Calculated properties

Compound; Space group; Case; Method; Result; lab value
Ba3STe2; I4/mmm; -; PET-MAD-S 1.6 (machine-learned potential); min. optical phonon freq. at Γ (imag. as negative) 39.60 cm^-1; -
Ti4ZrRh; P4/mmm; -; r²SCAN; bulk resistivity at room temperature 41 μΩ cm; -
V9Ti2Re; Cmmm; -; rMS-RPBEl; calculated bandgap energy 0.0 eV; -
LiInSSe; I212121; -3% uniaxial strain along [100]; GGA-PBEsol; "min. optical phonon freq. at Γ (imag. as negative) 69.37 cm^-1; direction-averaged optical dielectric constant 5.728; long-wavelength index of refraction (isotropic average) 2.393"; -
Ir4NbV3; I4/mmm; -; r²SCAN; atomic volume 14 Å3/atom; -
Cu3Ti; Fm-3m; -; r²SCAN; "D_calc 7.857 g/cc; nearest-neighbor distance averaged over all atoms 2.539 Å; a 5.864 Å; average nearest-neighbor distance at the 12-coordinate Ti site 2.670 Å"; -
BaHOBr; P63mc; -; r2SCAN+D3(BJ); ε_s 7; -
zinc-blende ZnS; F-43m; -; PET-MAD-S 1.6 (machine-learned potential); "aggregate compressional wave velocity V_P 5.407 km/s; speed of sound (shear waves, polycrystal) 2.884 km/s; θ_D from elastic constants 355.9 K"; longitudinal speed of sound = 5.4 km/s (from the elastic moduli and density), transverse speed of sound = 2.78 km/s (from the shear modulus and density), Debye temperature = 315 K (cubic, 300 K)